Relaxed structures from a DFT study of Er on Y's site in YOF (R-3m)

They can include metastable forms and reference structures, such as a clean host or a free molecule. Learned potentials proposed many of the starting structures, and made any amorphous part.

A periodic cell (ErF44O44Y43, charge -2), relaxed in r2SCAN with forces of up to 0.20 eV/Å left:
132
Lattice="-1.8981 -1.0959 12.5995 -11.3886 2.1917 -6.2998 3.7962 -10.9587 -6.2998" pbc="T T T"
O -7.577 -8.775 -10.303
O -5.717 -7.697 -8.578
O -7.579 -4.385 -8.583
Er -7.598 -8.763 -8.056
Y -3.796 -8.759 -8.044
Y -5.687 -5.488 -8.045
F -1.893 -9.867 -6.983
F -7.587 -6.589 -6.986
F -3.797 -6.579 -6.979
F -9.488 -3.288 -6.98
F -7.587 -8.767 -5.644
F -3.788 -8.765 -5.624
F 0.009 -8.767 -5.625
F -9.484 -5.482 -5.626
F -5.69 -5.481 -5.626
F -1.894 -5.482 -5.631
F -7.591 -2.19 -5.626
F -9.489 1.098 -5.62
Y -5.699 -9.862 -4.565
Y -1.891 -9.873 -4.561
Y 1.918 -9.863 -4.559
Y -7.582 -6.583 -4.564
Y -3.783 -6.572 -4.557
Y 0.001 -6.571 -4.559
Y -9.486 -3.282 -4.556
Y -5.698 -3.288 -4.563
Y -7.584 -0.007 -4.56
O -5.675 -7.669 -4.025
O -1.89 -7.684 -4.023
O 1.893 -7.677 -4.019
O -7.595 -4.392 -4.022
O -3.802 -4.374 -4.023
O -9.488 -1.08 -4.02
O -5.677 -1.092 -4.023
O -5.678 -9.863 -2.284
O 1.906 -9.877 -2.28
O -1.897 -9.848 -2.286
O -7.599 -6.567 -2.287
O -3.805 -6.586 -2.284
O 0.013 -6.592 -2.284
O -9.485 -3.298 -2.281
O -5.678 -3.291 -2.285
O -1.892 -3.277 -2.287
O -11.377 0.033 -2.282
O -7.595 0.009 -2.284
O -3.804 -0.008 -2.286
Y -9.487 -7.678 -1.752
Y -5.7 -7.673 -1.75
Y -0.001 -4.392 -1.751
Y -5.699 -1.099 -1.75
Y -1.896 -7.664 -1.747
Y 1.911 -7.676 -1.742
Y -7.583 -4.378 -1.744
Y -3.785 -4.387 -1.746
Y -9.489 -1.09 -1.745
Y -1.895 -1.089 -1.748
F -7.59 -8.767 -0.679
F -3.795 -8.767 -0.682
F 0.006 -8.775 -0.69
F -9.488 -5.481 -0.684
F -5.689 -5.481 -0.682
F -1.893 -5.481 -0.679
F -7.588 -2.19 -0.678
F -3.792 -2.191 -0.681
F 0.004 -2.193 -0.684
F -9.49 1.099 -0.684
F 0.006 -10.963 0.667
F -9.483 -7.677 0.674
F -5.691 -7.671 0.67
F -1.892 -7.673 0.674
F -7.586 -4.385 0.677
F -3.787 -4.383 0.677
F 0.006 -4.385 0.671
F -9.484 -1.097 0.674
F -5.687 -1.096 0.67
F -1.889 -1.094 0.675
Y -7.584 -8.765 1.747
Y -3.802 -8.766 1.74
Y -0.001 -8.776 1.736
Y -9.492 -5.483 1.737
Y -5.687 -5.491 1.741
Y -1.884 -5.478 1.742
Y -11.374 -2.195 1.741
Y -7.58 -2.186 1.745
Y -3.797 -2.188 1.742
Y -0.002 -2.199 1.738
O -5.697 -9.875 2.279
O -1.906 -9.86 2.275
O 1.906 -9.849 2.272
O -7.595 -6.567 2.28
O -3.776 -6.569 2.274
O 0.015 -6.587 2.277
O -9.471 -3.293 2.277
O -5.688 -3.303 2.279
O -1.904 -3.284 2.28
O -11.394 -0.005 2.276
O -7.596 0.014 2.275
O -3.771 0.014 2.272
O -3.781 -8.779 4.016
O 0.01 -8.757 4.012
O -5.696 -5.468 4.016
O -1.909 -5.486 4.015
O -11.398 -2.187 4.015
O -7.599 -2.208 4.019
O -3.774 -2.208 4.02
Y -3.803 -6.582 4.548
Y -3.807 -0.013 4.541
Y -1.886 -9.866 4.552
Y 0.001 -6.568 4.552
Y -9.496 -3.288 4.551
Y -5.689 -3.281 4.556
Y -1.877 -3.29 4.555
Y -11.377 0.005 4.554
Y -7.583 -0.006 4.551
F 0.007 -10.96 5.62
F -1.895 -7.673 5.616
F -7.592 -4.386 5.617
F -3.791 -4.388 5.616
F 0.007 -4.379 5.619
F -9.487 -1.097 5.62
F -5.689 -1.096 5.623
F -1.882 -1.087 5.614
F 0.004 -6.573 6.972
F -5.69 -3.287 6.976
F -1.893 -3.286 6.974
F -7.587 -0.002 6.977
Y -3.794 -4.393 8.035
Y -5.681 -1.095 8.041
Y -1.893 -1.09 8.036
O -1.886 -5.466 8.574
O -3.785 -2.203 8.575
O -1.89 -1.111 10.315

A periodic cell (ErF44O44Y43, charge -1, atomic moments summing to 0.6 μB), relaxed in r2SCAN with forces of up to 0.15 eV/Å left:
132
Lattice="-1.8981 -1.0959 12.5995 -11.3886 2.1917 -6.2998 3.7962 -10.9587 -6.2998" pbc="T T T"
O -7.593 -8.839 -10.316
O -5.655 -7.726 -8.552
O -7.591 -4.317 -8.556
Er -7.591 -8.725 -8.082
Y -5.745 -5.514 -8.07
Y -3.784 -8.781 -8.031
F -1.89 -9.875 -6.983
F -3.79 -6.58 -6.979
F -9.495 -3.285 -6.976
F -7.591 -6.596 -6.942
F -7.59 -8.773 -5.626
F -3.794 -8.772 -5.612
F -0.008 -8.77 -5.62
F -9.49 -5.485 -5.61
F -5.696 -5.482 -5.61
F -1.907 -5.472 -5.614
F -7.592 -2.189 -5.606
F -9.489 1.09 -5.617
Y -5.697 -9.867 -4.573
Y -1.886 -9.868 -4.564
Y -7.59 -6.581 -4.562
Y -3.801 -6.575 -4.567
Y -0.017 -6.567 -4.564
Y -9.491 -3.297 -4.567
Y -5.694 -3.293 -4.569
Y -7.597 0.009 -4.562
Y 1.95 -9.834 -4.522
O -5.694 -7.675 -4.008
O -1.91 -7.675 -4.009
O 1.835 -7.638 -4.034
O -7.593 -4.386 -4.007
O -3.797 -4.384 -4.006
O -9.488 -1.105 -4.005
O -5.693 -1.099 -4.009
O -5.692 -9.862 -2.292
O -1.903 -9.864 -2.29
O 1.861 -9.919 -2.251
O -7.591 -6.576 -2.288
O -3.799 -6.577 -2.289
O -0.002 -6.577 -2.285
O -9.49 -3.288 -2.289
O -5.695 -3.289 -2.291
O -1.9 -3.287 -2.286
O -11.387 0.014 -2.28
O -7.589 -0.013 -2.291
O -3.795 -0.004 -2.29
Y 1.95 -7.708 -1.769
Y -9.49 -7.673 -1.743
Y -5.694 -7.675 -1.727
Y -1.889 -7.67 -1.735
Y -7.596 -4.384 -1.727
Y -3.796 -4.386 -1.736
Y 0.003 -4.396 -1.731
Y -9.497 -1.086 -1.731
Y -5.691 -1.101 -1.736
Y -1.897 -1.094 -1.727
F -7.591 -8.769 -0.686
F -3.792 -8.77 -0.686
F -0.007 -8.772 -0.678
F -9.49 -5.482 -0.688
F -5.687 -5.476 -0.691
F -1.903 -5.483 -0.682
F -7.589 -2.19 -0.688
F -3.798 -2.196 -0.687
F -0.002 -2.196 -0.686
F -9.492 1.084 -0.678
F -9.49 -7.678 0.636
F -0.003 -10.966 0.693
F -5.684 -7.673 0.678
F -1.899 -7.673 0.688
F -7.588 -4.376 0.677
F -3.784 -4.38 0.681
F -0.005 -4.397 0.686
F -9.489 -1.101 0.687
F -5.694 -1.1 0.682
F -1.902 -1.101 0.681
Y -3.807 -8.77 1.738
Y 0 -8.769 1.73
Y -5.677 -5.47 1.735
Y -1.896 -5.484 1.743
Y -11.38 -2.203 1.739
Y -7.597 -2.202 1.736
Y -3.791 -2.182 1.741
Y -0.001 -2.21 1.738
Y -7.643 -8.739 1.776
Y -9.49 -5.532 1.77
O -5.696 -9.863 2.293
O -1.898 -9.865 2.292
O 1.899 -9.867 2.285
O -3.786 -6.579 2.294
O 0 -6.581 2.295
O -7.528 -6.543 2.265
O -9.489 -3.285 2.294
O -5.69 -3.279 2.292
O -1.901 -3.294 2.299
O -11.386 -0.002 2.291
O -7.592 -0.001 2.287
O -3.793 -0.001 2.295
O -3.787 -8.768 4.013
O 0 -8.768 4.007
O -5.691 -5.48 4.015
O -1.895 -5.478 4.017
O -11.395 -2.185 4.014
O -7.583 -2.187 4.01
O -3.797 -2.202 4.016
Y -1.893 -9.867 4.571
Y -3.806 -6.573 4.567
Y 0.003 -6.575 4.574
Y -9.488 -3.27 4.57
Y -5.698 -3.301 4.568
Y -1.89 -3.276 4.573
Y -11.388 0.004 4.569
Y -7.592 0 4.561
Y -3.806 -0.014 4.572
F 0.002 -10.961 5.613
F -1.901 -7.671 5.612
F -7.585 -4.38 5.627
F -3.794 -4.382 5.625
F 0.002 -4.378 5.615
F -9.486 -1.085 5.62
F -5.703 -1.103 5.627
F -1.893 -1.108 5.625
F -0.004 -6.567 6.98
F -5.69 -3.288 6.995
F -1.898 -3.293 6.993
F -7.59 0 6.987
Y -3.797 -4.382 8.041
Y -5.694 -1.097 8.04
Y -1.89 -1.099 8.026
O -1.901 -5.471 8.596
O -3.793 -2.192 8.594
O -1.897 -1.098 10.307

A periodic cell (ErF44O44Y43, charge +2), relaxed in r2SCAN:
132
Lattice="-1.8981 -1.0959 12.5995 -11.3886 2.1917 -6.2998 3.7962 -10.9587 -6.2998" pbc="T T T"
O -8.004 -8.536 -9.942
O -5.7 -7.729 -8.589
O -7.571 -4.371 -8.593
Y -3.755 -8.776 -8.035
Y -5.683 -5.483 -8.022
Er -7.407 -8.878 -7.784
F -1.905 -9.869 -6.997
F -7.672 -6.648 -7.004
F -3.802 -6.588 -7
F -9.484 -3.289 -6.995
F -0.072 -8.724 -5.679
F -7.553 -8.797 -5.566
F -3.79 -8.766 -5.601
F -9.512 -5.466 -5.63
F -5.722 -5.507 -5.638
F -1.904 -5.48 -5.628
F -7.589 -2.192 -5.619
F -9.828 1.284 -5.337
Y 1.726 -9.762 -4.817
Y -1.942 -9.858 -4.558
Y -3.801 -6.574 -4.571
Y -0.026 -6.531 -4.573
Y -9.481 -3.308 -4.556
Y -5.698 -3.288 -4.562
Y -5.677 -9.878 -4.509
Y -7.583 -6.566 -4.549
Y -7.595 -0.013 -4.537
O -5.69 -7.673 -3.998
O -1.891 -7.668 -4.009
O 1.859 -7.684 -4.006
O -7.589 -4.39 -4.004
O -3.806 -4.388 -4.018
O -9.503 -1.117 -4.013
O -5.711 -1.096 -4.003
O 2.369 -10.127 -2.672
O -5.695 -9.868 -2.27
O -1.912 -9.87 -2.26
O -7.586 -6.578 -2.283
O -3.782 -6.578 -2.295
O 0.01 -6.553 -2.28
O -9.48 -3.309 -2.28
O -5.687 -3.288 -2.282
O -1.903 -3.285 -2.296
O -11.345 0.025 -2.28
O -7.6 -0.005 -2.286
O -3.803 -0.002 -2.303
Y -9.472 -7.668 -1.75
Y -1.899 -7.658 -1.76
Y -1.908 -1.109 -1.757
Y -5.686 -7.667 -1.732
Y 1.944 -7.555 -1.748
Y -7.578 -4.389 -1.721
Y -3.795 -4.386 -1.736
Y -0.011 -4.362 -1.74
Y -9.465 -1.139 -1.721
Y -5.691 -1.101 -1.727
F 0.354 -8.966 -0.973
F -7.567 -8.788 -0.67
F -3.806 -8.743 -0.668
F -9.494 -5.519 -0.658
F -5.682 -5.485 -0.681
F -1.904 -5.479 -0.676
F -7.587 -2.195 -0.668
F -3.772 -2.17 -0.662
F 0.021 -2.205 -0.669
F -9.427 1.055 -0.622
F -1.751 -7.748 0.584
F -0.027 -10.941 0.671
F -9.496 -7.769 0.7
F -5.72 -7.655 0.712
F -7.591 -4.391 0.694
F -3.802 -4.364 0.696
F -0.007 -4.38 0.698
F -9.496 -1.107 0.707
F -5.689 -1.087 0.704
F -1.826 -1.041 0.698
Y -3.782 -8.777 1.707
Y 0.028 -8.776 1.745
Y -9.488 -5.462 1.726
Y -5.677 -5.461 1.729
Y -1.891 -5.497 1.725
Y -11.386 -2.188 1.736
Y -7.603 -2.191 1.749
Y -3.81 -2.197 1.728
Y -7.522 -8.679 1.751
Y -0.043 -2.3 1.757
O -5.683 -9.857 2.268
O -1.898 -9.859 2.271
O 1.918 -9.87 2.28
O -7.594 -6.556 2.309
O -3.765 -6.593 2.252
O 0.001 -6.577 2.296
O -9.491 -3.296 2.3
O -5.704 -3.277 2.307
O -1.913 -3.299 2.3
O -11.4 0.002 2.313
O -7.591 -0.008 2.317
O -3.801 0.045 2.304
O -3.799 -8.762 3.987
O 0.013 -8.769 3.986
O -5.685 -5.497 3.997
O -1.896 -5.471 4.003
O -11.389 -2.191 4.006
O -3.795 -2.22 3.999
O -7.621 -2.177 4.05
Y -1.916 -9.849 4.508
Y -3.784 -6.578 4.554
Y -0.002 -6.58 4.566
Y -9.495 -3.269 4.579
Y -5.712 -3.314 4.575
Y -1.897 -3.303 4.578
Y -3.874 -0.099 4.56
Y -11.417 0.008 4.557
Y -7.61 0.008 4.596
F -0.036 -10.935 5.541
F -1.89 -7.661 5.594
F -7.586 -4.407 5.609
F -3.797 -4.382 5.61
F 0.002 -4.381 5.608
F -5.672 -1.118 5.592
F -1.883 -0.986 5.593
F -9.632 -1.022 5.715
F -0.001 -6.577 6.994
F -5.707 -3.285 6.984
F -1.895 -3.247 6.957
F -7.585 -0.024 6.972
Y -3.812 -4.381 8.021
Y -5.705 -1.104 8.034
Y -1.914 -1.101 8.045
O -1.908 -5.458 8.582
O -3.802 -2.192 8.58
O -1.916 -1.093 10.314

A periodic cell (ErF44O44Y43, charge -2), relaxed in r2SCAN:
132
Lattice="-1.8981 -1.0959 12.5995 -11.3886 2.1917 -6.2998 3.7962 -10.9587 -6.2998" pbc="T T T"
O -7.594 -8.89 -10.34
O -5.615 -7.754 -8.527
O -7.589 -4.268 -8.527
Er -7.591 -8.67 -8.116
Y -5.796 -5.547 -8.103
Y -3.775 -8.785 -8.032
F -1.887 -9.886 -6.987
F -3.782 -6.58 -6.972
F -9.502 -3.277 -6.964
F -7.592 -6.602 -6.905
F -7.588 -8.777 -5.621
F -3.791 -8.776 -5.613
F -0.02 -8.773 -5.631
F -9.49 -5.485 -5.605
F -5.698 -5.482 -5.605
F -1.912 -5.463 -5.612
F -7.59 -2.184 -5.603
F -9.485 1.08 -5.626
Y -5.696 -9.866 -4.585
Y -1.878 -9.871 -4.566
Y -7.59 -6.583 -4.563
Y -3.808 -6.581 -4.576
Y -0.03 -6.565 -4.563
Y -9.488 -3.3 -4.571
Y -5.698 -3.294 -4.578
Y -7.605 0.019 -4.563
Y 1.999 -9.809 -4.491
O 1.791 -7.615 -4.061
O -5.696 -7.678 -4.004
O -1.92 -7.678 -4.01
O -7.594 -4.388 -4.004
O -3.797 -4.385 -4.005
O -9.486 -1.111 -4.009
O -5.691 -1.097 -4.013
O -5.692 -9.864 -2.297
O -1.908 -9.865 -2.293
O -7.589 -6.577 -2.286
O -3.798 -6.578 -2.29
O -0.006 -6.578 -2.284
O -9.494 -3.289 -2.287
O -5.698 -3.293 -2.294
O -1.901 -3.291 -2.282
O -11.388 0.012 -2.282
O -7.588 -0.018 -2.295
O -3.793 -0.007 -2.291
O 1.82 -9.947 -2.225
Y 2.002 -7.737 -1.802
Y -9.489 -7.675 -1.742
Y -5.692 -7.68 -1.719
Y -1.878 -7.673 -1.736
Y -7.602 -4.383 -1.72
Y -3.796 -4.389 -1.736
Y 0.011 -4.408 -1.73
Y -9.505 -1.076 -1.736
Y -5.695 -1.106 -1.741
Y -1.891 -1.094 -1.719
F -7.587 -8.771 -0.692
F -3.787 -8.774 -0.688
F -0.017 -8.774 -0.67
F -9.491 -5.482 -0.693
F -5.685 -5.473 -0.696
F -1.906 -5.486 -0.679
F -7.593 -2.187 -0.693
F -3.805 -2.197 -0.694
F -0.003 -2.202 -0.688
F -9.483 1.069 -0.67
F -9.49 -7.68 0.593
F -0.005 -10.969 0.697
F -5.669 -7.674 0.669
F -1.902 -7.672 0.691
F -7.584 -4.367 0.667
F -3.775 -4.374 0.675
F -0.012 -4.407 0.687
F -9.49 -1.108 0.686
F -5.696 -1.103 0.674
F -1.908 -1.112 0.67
Y -3.815 -8.773 1.74
Y 0.001 -8.767 1.721
Y -5.662 -5.462 1.736
Y -11.374 -2.211 1.742
Y -7.601 -2.211 1.734
Y -3.785 -2.17 1.743
Y -0.001 -2.223 1.739
Y -7.694 -8.714 1.808
Y -9.49 -5.594 1.805
Y -1.896 -5.485 1.752
O -7.482 -6.519 2.237
O -5.692 -9.865 2.292
O -1.895 -9.867 2.292
O 1.899 -9.87 2.285
O -3.778 -6.582 2.296
O 0 -6.582 2.298
O -9.488 -3.283 2.294
O -5.688 -3.272 2.289
O -1.906 -3.298 2.301
O -11.381 -0.002 2.293
O -7.594 -0.004 2.281
O -3.798 -0.003 2.294
O -3.779 -8.769 4.015
O 0.003 -8.768 4.004
O -5.687 -5.48 4.015
O -1.894 -5.477 4.024
O -11.397 -2.18 4.017
O -7.576 -2.184 4.008
O -3.798 -2.211 4.018
Y -1.888 -9.865 4.577
Y -3.815 -6.574 4.569
Y 0.003 -6.577 4.583
Y -9.488 -3.26 4.571
Y -5.7 -3.314 4.566
Y -1.884 -3.266 4.573
Y -11.389 0.007 4.577
Y -7.59 0.002 4.554
Y -3.816 -0.022 4.569
F 0.001 -10.964 5.605
F -1.901 -7.668 5.612
F -7.575 -4.37 5.637
F -3.789 -4.381 5.631
F 0.004 -4.375 5.616
F -9.478 -1.077 5.621
F -5.708 -1.108 5.632
F -1.902 -1.121 5.637
F -0.006 -6.556 6.974
F -5.681 -3.287 7.001
F -1.895 -3.299 6.997
F -7.586 0.001 6.985
Y -3.792 -4.379 8.045
Y -5.692 -1.096 8.039
Y -1.883 -1.102 8.016
O -1.901 -5.467 8.6
O -3.789 -2.19 8.597
O -1.894 -1.1 10.303

A periodic cell (ErF22O22Y21, charge +2), relaxed in HSE06 with forces of up to 0.38 eV/Å left:
66
Lattice="7.5924 -6.5752 0 -7.5924 -2.1917 6.2998 -1.8981 -7.6711 -6.2998" pbc="T T T"
F 0.009 -8.744 -5.521
Y 3.952 -13.034 -4.818
Y 1.891 -9.843 -4.559
Y -1.909 -9.819 -4.534
O 1.971 -14.194 -4.008
O -0.041 -10.987 -4.042
O 3.847 -10.945 -3.972
O 1.923 -7.644 -3.955
O -1.915 -7.618 -3.918
O 2.912 -13.608 -3.04
O 0.02 -13.189 -2.27
O -1.839 -9.922 -2.268
O -5.709 -9.849 -2.254
O 1.845 -9.822 -2.31
O 5.726 -9.826 -2.239
O 0.031 -6.541 -2.198
Y 0.056 -4.325 -1.757
Y 0.03 -11.013 -1.737
Y -3.777 -10.946 -1.698
Y 3.749 -10.739 -1.736
Er -1.723 -7.82 -1.664
Y 1.94 -7.616 -1.713
Y 5.748 -7.646 -1.748
Y -5.875 -7.794 -1.44
F -2.725 -5.942 -1.337
F -1.891 -12.053 -0.662
F 2.046 -12.113 -0.722
F -5.701 -12.038 -0.661
F 3.782 -8.726 -0.676
F -3.769 -8.625 -0.722
F -7.664 -8.823 -0.598
F 0.087 -8.766 -0.628
F 1.928 -5.425 -0.648
F 0.06 -2.186 -0.641
F -0.221 -4.516 0.546
F -1.833 -14.202 0.681
F 0.07 -10.983 0.661
F -3.795 -10.9 0.696
F -1.817 -7.566 0.676
F 5.721 -7.634 0.679
F -3.651 -4.353 0.663
F 3.859 -4.373 0.691
F -5.714 -7.693 0.775
F 2.027 -7.593 0.802
Y -5.671 -5.469 1.746
Y 1.854 -5.437 1.739
Y -1.854 -12.018 1.757
Y -7.582 -8.765 1.847
Y -3.762 -8.755 1.782
Y 3.849 -8.824 1.781
Y 0.06 -8.75 1.765
Y -1.906 -5.477 1.829
O 1.955 -9.876 2.29
O -1.847 -9.835 2.286
O -7.574 -6.556 2.314
O -3.791 -6.567 2.312
O 0.017 -6.546 2.324
O -1.868 -3.261 2.351
O 0.046 -8.764 4.001
O -3.753 -8.749 4.023
O -5.677 -5.467 3.998
O -1.899 -5.454 4.033
Y 0.008 -6.556 4.54
Y -3.8 -6.555 4.568
Y -5.686 -3.309 4.578
F -1.846 -7.647 5.543

A periodic cell (ErF22O22Y21), relaxed in HSE06:
66
Lattice="7.5924 -6.5752 0 -7.5924 -2.1917 6.2998 -1.8981 -7.6711 -6.2998" pbc="T T T"
F 0 -8.766 -5.609
Y 3.795 -13.15 -4.558
Y -1.9 -9.863 -4.558
Y 1.895 -9.863 -4.555
O -0.003 -10.958 -4.001
O 3.794 -10.958 -4.002
O -1.901 -7.671 -4.011
O 1.896 -7.67 -4
O -0.002 -13.15 -2.298
O -5.698 -9.863 -2.298
O -1.899 -9.867 -2.299
O 1.897 -9.864 -2.296
O 5.693 -9.861 -2.298
O -3.799 -6.573 -2.299
O 0 -6.572 -2.298
Y -3.799 -10.957 -1.742
Y -0.001 -10.956 -1.741
Y 3.797 -10.958 -1.741
Y -5.695 -7.672 -1.741
Er -1.899 -7.672 -1.748
Y 1.897 -7.673 -1.742
Y 5.693 -7.669 -1.743
Y -0.002 -4.383 -1.742
F -5.695 -12.053 -0.69
F -1.9 -12.053 -0.689
F 1.9 -12.058 -0.69
F -7.595 -8.765 -0.688
F -3.799 -8.768 -0.694
F 0.001 -8.766 -0.692
F 3.795 -8.764 -0.69
F -1.9 -5.474 -0.69
F 1.895 -5.482 -0.692
F -0.001 -2.186 -0.689
F -1.902 -14.247 0.691
F -3.799 -10.958 0.692
F 0 -10.959 0.689
F -5.693 -7.673 0.691
F -1.9 -7.671 0.682
F 1.898 -7.672 0.692
F 5.691 -7.67 0.69
F -3.797 -4.381 0.692
F 0 -4.381 0.689
F 3.789 -4.381 0.689
Y -1.9 -12.054 1.744
Y -7.594 -8.768 1.742
Y -3.798 -8.766 1.743
Y -0.002 -8.766 1.742
Y 3.795 -8.766 1.744
Y -5.695 -5.479 1.744
Y -1.9 -5.479 1.741
Y 1.897 -5.478 1.744
O -1.899 -9.862 2.296
O 1.896 -9.863 2.297
O -7.593 -6.575 2.297
O -3.796 -6.574 2.297
O -0.002 -6.575 2.296
O 3.795 -6.573 2.299
O -1.899 -3.286 2.298
O -3.797 -8.766 4.002
O -0.001 -8.764 4.001
O -5.694 -5.48 4.003
O -1.899 -5.479 4.003
Y -3.796 -6.574 4.557
Y -0.002 -6.574 4.556
Y -5.697 -3.288 4.557
F -1.9 -7.671 5.61

A periodic cell (ErF22O22Y21, charge -1, net moment 1 μB), relaxed in HSE06 with forces of up to 0.19 eV/Å left:
66
Lattice="7.5924 -6.5752 0 -7.5924 -2.1917 6.2998 -1.8981 -7.6711 -6.2998" pbc="T T T"
F -0.004 -8.766 -5.625
Y -1.902 -9.884 -4.571
Y 1.872 -9.841 -4.561
Y 3.841 -13.118 -4.526
O -0.01 -10.966 -4.008
O 3.723 -10.921 -4.037
O -1.903 -7.742 -4.039
O 1.893 -7.661 -4.009
O -0.013 -13.147 -2.303
O -5.698 -9.871 -2.3
O -1.899 -9.868 -2.302
O 1.892 -9.867 -2.299
O 5.693 -9.786 -2.269
O -3.86 -6.613 -2.274
O 0.057 -6.612 -2.275
Y 3.844 -10.986 -1.785
Er -1.9 -7.625 -1.786
Y -0.053 -4.411 -1.786
Y -3.79 -10.947 -1.737
Y 0.001 -10.946 -1.739
Y -5.717 -7.682 -1.739
Y 1.916 -7.689 -1.747
Y 5.69 -7.646 -1.744
F -5.698 -12.05 -0.696
F -1.901 -12.052 -0.694
F 1.895 -12.05 -0.691
F -7.605 -8.771 -0.695
F -3.798 -8.778 -0.692
F -0.001 -8.771 -0.684
F 3.791 -8.761 -0.681
F -1.903 -5.482 -0.652
F 1.896 -5.478 -0.693
F 0.005 -2.185 -0.691
F -1.899 -14.245 0.63
F -3.803 -10.956 0.679
F -0.001 -10.953 0.68
F -5.687 -7.674 0.674
F -1.902 -7.671 0.681
F 1.896 -7.668 0.688
F 5.687 -7.67 0.682
F -3.785 -4.376 0.683
F -0.007 -4.394 0.677
F 3.779 -4.383 0.674
Y -3.801 -8.776 1.729
Y -0.015 -8.778 1.725
Y 3.8 -8.753 1.737
Y -5.675 -5.467 1.73
Y -1.898 -5.482 1.744
Y 1.908 -5.478 1.73
Y -1.903 -12.115 1.778
Y -7.645 -8.734 1.774
O -1.903 -9.859 2.29
O 1.898 -9.852 2.287
O -3.788 -6.575 2.291
O -0.003 -6.576 2.284
O 3.791 -6.572 2.292
O -7.526 -6.537 2.262
O -1.903 -3.29 2.296
O -3.796 -8.755 3.998
O 0.001 -8.76 3.993
O -5.69 -5.476 3.998
O -1.9 -5.476 4.003
Y -0.004 -6.571 4.54
Y -3.81 -6.572 4.558
Y -5.704 -3.296 4.551
F -1.9 -7.658 5.609

A periodic cell (ErF22O22Y21, charge -2), relaxed in HSE06 with forces of up to 0.13 eV/Å left:
66
Lattice="7.5924 -6.5752 0 -7.5924 -2.1917 6.2998 -1.8981 -7.6711 -6.2998" pbc="T T T"
F 0.005 -8.768 -5.619
Y -1.901 -9.904 -4.56
Y 3.902 -13.084 -4.472
Y 1.858 -9.825 -4.543
O 3.676 -10.896 -4.051
O -0.01 -10.975 -3.995
O -1.9 -7.799 -4.048
O 1.9 -7.655 -3.992
O -0.018 -13.145 -2.289
O -5.695 -9.881 -2.281
O -1.895 -9.872 -2.286
O 1.888 -9.873 -2.282
O 5.694 -9.731 -2.222
O -3.907 -6.646 -2.231
O 0.106 -6.643 -2.23
Y 3.902 -11.023 -1.809
Er -1.898 -7.564 -1.806
Y -0.111 -4.448 -1.807
Y -3.775 -10.938 -1.712
Y 0.003 -10.939 -1.718
Y -5.733 -7.692 -1.716
Y 1.934 -7.705 -1.732
Y 5.691 -7.628 -1.723
F -5.693 -12.054 -0.681
F -1.899 -12.053 -0.675
F 1.887 -12.049 -0.669
F -7.609 -8.775 -0.682
F -3.794 -8.788 -0.674
F 0.002 -8.777 -0.661
F 3.786 -8.752 -0.652
F 1.904 -5.477 -0.67
F 0.016 -2.177 -0.671
F -1.906 -5.491 -0.594
F -1.895 -14.247 0.604
F -3.805 -10.949 0.686
F 0.001 -10.942 0.694
F -5.676 -7.678 0.683
F -1.901 -7.674 0.697
F 1.892 -7.668 0.707
F 5.682 -7.674 0.696
F -3.777 -4.372 0.699
F -0.011 -4.401 0.69
F 3.772 -4.389 0.682
Y -3.801 -8.784 1.74
Y -0.025 -8.787 1.733
Y -5.656 -5.459 1.739
Y 1.918 -5.481 1.739
Y -1.903 -12.183 1.833
Y -7.699 -8.7 1.828
Y 3.805 -8.745 1.75
Y -1.896 -5.485 1.766
O -1.903 -9.854 2.308
O 1.9 -9.844 2.301
O -3.778 -6.577 2.308
O -0.004 -6.578 2.297
O 3.784 -6.577 2.31
O -7.477 -6.508 2.25
O -1.907 -3.293 2.315
O 0.008 -8.757 4.005
O -3.793 -8.745 4.015
O -5.682 -5.471 4.012
O -1.898 -5.475 4.022
Y -3.82 -6.57 4.581
Y -0.002 -6.567 4.55
Y -5.705 -3.305 4.57
F -1.896 -7.651 5.625

A periodic cell (ErF22O22Y21, charge +1, net moment 1 μB), relaxed in HSE06:
66
Lattice="7.5924 -6.5752 0 -7.5924 -2.1917 6.2998 -1.8981 -7.6711 -6.2998" pbc="T T T"
F -0.15 -8.679 -5.493
Y 3.704 -13.098 -4.694
Y -1.93 -9.899 -4.534
Y 1.877 -9.837 -4.55
O -0.007 -10.962 -4.008
O 3.77 -10.957 -4.016
O 1.895 -7.656 -4.006
O -2.057 -7.579 -3.892
O -3.638 -6.661 -2.411
O 0.001 -13.163 -2.294
O -5.694 -9.869 -2.307
O -1.871 -9.864 -2.284
O 1.907 -9.856 -2.291
O 5.699 -9.861 -2.312
O 0.007 -6.596 -2.289
Y 3.83 -10.915 -1.765
Y -5.718 -7.722 -1.761
Y 5.707 -7.673 -1.758
Y -3.8 -10.955 -1.726
Y 0.024 -10.981 -1.749
Y 1.921 -7.667 -1.739
Y 0.002 -4.38 -1.738
Er -1.805 -7.723 -1.607
F 2.049 -12.141 -0.812
F -1.895 -12.053 -0.686
F -7.566 -8.772 -0.7
F 0.035 -8.789 -0.654
F 3.818 -8.775 -0.703
F -3.803 -8.737 -0.681
F -1.918 -5.483 -0.68
F 1.881 -5.479 -0.694
F 0.009 -2.206 -0.693
F -5.763 -12.002 -0.644
F 0.07 -11.011 0.646
F -1.894 -14.271 0.679
F -3.8 -10.955 0.687
F -5.719 -7.662 0.699
F -1.883 -7.677 0.707
F 1.916 -7.669 0.694
F 5.714 -7.66 0.682
F -3.807 -4.366 0.691
F -0.018 -4.373 0.703
F 3.764 -4.363 0.655
Y -1.893 -12.056 1.726
Y -3.794 -8.772 1.746
Y 3.793 -8.768 1.739
Y -5.683 -5.476 1.743
Y 1.876 -5.48 1.74
Y 0.019 -8.768 1.761
Y -7.573 -8.718 1.764
Y -1.911 -5.473 1.757
O -1.876 -9.876 2.277
O 1.899 -9.86 2.309
O -7.593 -6.569 2.308
O -3.794 -6.58 2.287
O -0.011 -6.571 2.3
O 3.793 -6.551 2.291
O -1.902 -3.285 2.311
O -3.786 -8.769 3.999
O -0.001 -8.76 4.013
O -5.694 -5.481 3.991
O -1.919 -5.463 4.024
Y -3.814 -6.571 4.538
Y -0.003 -6.567 4.552
Y -5.706 -3.289 4.558
F -1.912 -7.663 5.591
